Simulation summary

Crystal; Symmetry; Theory; Volume [Å³/atom]; measured
thorium oxide telluride; P4/nmm, tetragonal; rVV10; 23; volume = 21.27 Å³/atom (100 K, diffraction)
LaCu2; P6/mmm, hexagonal; DFT-PBEsol; 20; volume = 20.81 Å³/atom (diffraction)